| crystal | symmetry | case | observed | functional | average volume per atom [A^3/atom] |
|---|---|---|---|---|---|
| Y$_3$Co$_2$Ga | P4/mmm | biaxial ε$_∥$ = -2.25%, (001) plane | - | r²SCAN | 20.2 |
| SiC | Imm2 | - | SiC (24-layer polytype, R3m): volume = 10.37 Å³/atom (diffraction) | HSE06 | 10.8 |